YSI (#59)
functional: HSE06
calculated band gap: 3.5 eV

ArNiF4 (P21/c), no spin
functional: r²SCAN+rVV10
calculated band gap: 0.0 eV

Li5GeN3 (#44), start: r²SCAN
functional: GW (G0W0 from r²SCAN)
calculated band gap: 3.6 eV

Er2CdGe2 (#127)
functional: r2SCAN
remark: 4f levels left out
calculated band gap: 0.0 eV

CaCuP (#194)
functional: HSE06
calculated band gap: 0.0 eV
observed: CaCuP (hexagonal, planar Cu-P sheets, P63/mmc): band gap = 0.9 eV (film, optical transmission and reflection)

GaIrS3 (#36)
functional: DD-r²SCANH with spin-orbit coupling
calculated band gap: 2.2 eV

Mn6FeCuGe (#31)
functional: r2SCAN
calculated band gap: 0.0 eV

BaYb4O5 (#87)
functional: HSE06
calculated band gap: 0.8 eV